With r²SCAN, we obtain for BaPt(SO4)2 (C2/m) a volume of 15.9 Å³ per atom.
Calculations on SrGa2Se4 (strontium selenogallate) (Cccm) with r2SCAN+rVV10 yield a volume of 26.5 Å³ per atom.
In the lab, Rb2CrO4 (Pnma) shows a volume of 18.61 Å³/atom (diffraction). With r²SCAN, we obtain for Rb2CrO4 (dirubidium chromate) (Pnma) a volume of 18.5 Å³ per atom.
Experiment gives AcCl3 (P63/m) a volume of 28.74 Å³/atom (diffraction). With r2SCAN+rVV10, we obtain for AcCl3 (actinium(III) chloride) (P63/m) a volume of 28.6 Å³ per atom.
When Ca2(CO3)F2 (Pbcn) is measured, the volume is 11.82 Å³/atom (diffraction). Calculations on brenkite (Ca2(CO3)F2) with r²SCAN yield a volume of 11.7 Å³ per atom.
Experiment gives Li3Al(BO3)2 (P-1) a volume of 9.58 Å³/atom (diffraction). Calculations on Li3Al(BO3)2 (P-1) with r²SCAN yield a volume of 9.5 Å³ per atom.
With r²SCAN, we obtain for Ba3SrO4 (Pm-3m) a volume of 20.4 Å³ per atom.
Calculations on SnMoF6 (C2/m) with r2SCAN+U yield a volume of 18.7 Å³ per atom.
Experimentally, KLaO2 (R-3m) has a volume of 18.49 Å³/atom (diffraction). With r²SCAN, we obtain for KLaO2 (R-3m) a volume of 18.6 Å³ per atom.
Calculations on YGaI (P-3m1) with r2SCAN+rVV10 yield a volume of 28.6 Å³ per atom.
With r²SCAN, we obtain for K4P2O7 (TKPP) (P63/mmc) a volume of 17.4 Å³ per atom.
Calculations on Mg15ZnO16 (P4/mmm) with r²SCAN yield a volume of 9.3 Å³ per atom.
Calculations on Cu3TaTeSe3 (R3m) with r²SCAN yield a volume of 23.7 Å³ per atom.
In the lab, Ba4OCl6 (P63mc) shows a volume of 29.31 Å³/atom (diffraction). With r2SCAN+rVV10, we obtain for Ba4OCl6 (barium oxide chloride) (P63mc) a volume of 29.3 Å³ per atom.
With r2SCAN+rVV10, we obtain for K2ZnTe2 (Ibam) a volume of 34.7 Å³ per atom.
With r2SCAN+U, we obtain for La2MgCrO6 (C2/m) a volume of 11.8 Å³ per atom.
In the lab, Mg2SiO4 (Imma) shows a volume of 9.61 Å³/atom (diffraction). With r²SCAN, we obtain for beta-dimagnesium silicate a volume of 9.6 Å³ per atom.
Calculations on GaCrF6 (R-3) with r2SCAN+U yield a volume of 11.6 Å³ per atom.
With r²SCAN, we obtain for MgNb4O10 (P1) a volume of 11.8 Å³ per atom.
In experiments on LiMoS2 (P-1), the volume is 15.02 Å³/atom (diffraction). Calculations on LiMoS2 (P-1) with r²SCAN yield a volume of 15.4 Å³ per atom.
In the lab, LiNd2IrO6 (P21/c) shows a volume of 12.01 Å³/atom (diffraction). With r²SCAN, we obtain for double perovskite LiNd2IrO6 a volume of 12.0 Å³ per atom.
Experimentally, BaYCuTe3 (Cmcm) has a volume of 30.44 Å³/atom (diffraction). With r2SCAN+rVV10, we obtain for BaYCuTe3 (Cmcm) a volume of 30.9 Å³ per atom.
Calculations on MnPtAsO6 (C2/c) with r2SCAN+U yield a volume of 10.3 Å³ per atom.
With r²SCAN, we obtain for BaZr(PO4)2 (P-3m1) a volume of 15.2 Å³ per atom.